antiperovskite Rb$_{3}$AuO (space group Pm$\bar{3}$m)
functional: HSE12
calculated max. energy gap near E$_{F}$: 1.371 eV
calculated highest occupied to lowest unoccupied eigenvalue gap: 1.371 eV

alpha-GeSe (space group Pnma), Co substituting for Ge, 1 in 16
functional: GW (G0W0 from r²SCAN)
calculated max. energy gap near E$_{F}$: 1.364 eV
calculated highest occupied to lowest unoccupied eigenvalue gap: 1.364 eV
measured: undoped GeSe (Pnma): band gap = 1.2 eV (optical)

Hg$_{3}$Zn$_{4}$Te$_{7}$ (space group P1), Al atom occupying a Hg lattice site (site 1 of 3), 1 in 6
functional: TASK
calculated max. energy gap near E$_{F}$: 1.141 eV
calculated highest occupied to lowest unoccupied eigenvalue gap: 0.000 eV

KNaTa$_{2}$O$_{6}$ (space group Fm$\bar{3}$m), Cs atom occupying a K lattice site, 1 in 4
functional: DFT-HSE06
calculated max. energy gap near E$_{F}$: 3.538 eV
calculated highest occupied to lowest unoccupied eigenvalue gap: 3.538 eV

AgZn2GaSe4 (space group Pm)
functional: HSEsol
calculated max. energy gap near E$_{F}$: 0.501 eV
calculated highest occupied to lowest unoccupied eigenvalue gap: 0.501 eV

ScGe$_{2}$TaO$_{8}$ (space group I$\bar{4}$m2), N atom occupying an O lattice site (site 1 of 2), 1 in 32
functional: SOGGA
remark: doubtful
calculated max. energy gap near E$_{F}$: 2.627 eV

Mg$_{3}$CdZn$_{3}$O$_{7}$ (space group Cm)
functional: DFT-HSE06
calculated max. energy gap near E$_{F}$: 2.872 eV
calculated highest occupied to lowest unoccupied eigenvalue gap: 2.872 eV

Zn5S2Se3 (space group Cm)
functional: optB86b-vdW
calculated max. energy gap near E$_{F}$: 1.454 eV
calculated highest occupied to lowest unoccupied eigenvalue gap: 1.454 eV
measured: ZnS0.4Se0.6 (alloy, F-43m): band gap = 2.83 eV (film, optical transmittance)

B1 PbSe, Hf atom occupying a Pb lattice site, 1 in 16
functional: DFT-r2SCAN
calculated max. energy gap near E$_{F}$: 0.996 eV
calculated highest occupied to lowest unoccupied eigenvalue gap: 0.000 eV
measured: undoped PbSe (Fm-3m): band gap = 0.27 eV (approximate)

CdB2GeO6 (space group R-3), Zn substituting for Cd, 1 in 4
functional: GW (G0W0 from r²SCAN)
calculated max. energy gap near E$_{F}$: 6.223 eV
calculated highest occupied to lowest unoccupied eigenvalue gap: 6.223 eV

Ga$_{2}$TaSbO$_{8}$ (space group Cmmm)
functional: r²SCANh
calculated max. energy gap near E$_{F}$: 3.328 eV
calculated highest occupied to lowest unoccupied eigenvalue gap: 3.328 eV

In$_{2}$GaP$_{3}$ (space group P2$_{1}$), Pb atom occupying an In lattice site (site 2 of 2), 1 in 8
functional: DFT-HSE06
calculated max. energy gap near E$_{F}$: 0.630 eV
calculated highest occupied to lowest unoccupied eigenvalue gap: 0.000 eV